DFT results

* praseodymium oxysulfide (Pr₂O₂S) [P-3m1]: the Hubbard-I limit (on PBEsol, with multiplets scaled to measurement) f ion's valence in the Hubbard-I limit 3, energy to bring an electron from the filled bands into the f shell, in the Hubbard-I limit 5.3 eV